Crystal	Symmetry	System	Theory	V/N [Å³ per atom]	expt.
ordered InSb0.5As0.5	P3m1	-	PBEsol	31.3	-
Rh2Sb (rhodium antimonide)	Fm-3m	-	HSE06	17.6	Rh2Sb (Pnma): volume = 15.89 Å³/atom (diffraction)
ordered Ga0.5Al0.5N	P3m1	-	r2SCAN	10.9	-
ZnAg2SiTe4	I-42m	-	PET-OMat-S+D3(BJ) (machine-learned potential)	29.4	-
Mg2CdZnTe4	P-4m2	at 1.5 GPa	LDA	30.2	-
Zr2HfGeO8	I-4	-	PBEsol	10.8	-
ordered ZrTe1.75Se0.25	P3m1	-	r²SCAN+D3(BJ)	30.3	-
primitive mixed CuAu CZTSe	-	-	r2SCAN	23.1	Cu2ZnSnSe4 (I-42m): volume = 22.93 Å³/atom (diffraction)
zinc blende copper(I) iodide	-	-	PBEsol+SOC	26.2	volume = 29.08 Å³/atom (diffraction)
Ba-Pt-Cd compound BaPt4Cd	F-43m	-	AM05	19.0	-
Hf2TaSe3Te3	P3m1	-3% biaxial strain in the (0001) plane	optB88-vdW	26.3	-
Ta-Ni compound Ta4Ni3	P6/mmm	-	EAM (force field)	14.7	-